We ran PBEsol on SnOSe in P213 and found that its atomic volume is 17.1 Å3/atom.
We ran PET-MAD-S 1.6 (machine-learned potential) on epsilon-Au3In and found that its atomic volume is 18.7 Å3/atom. Experiment gives it a volume of 17.98 Å³/atom (diffraction).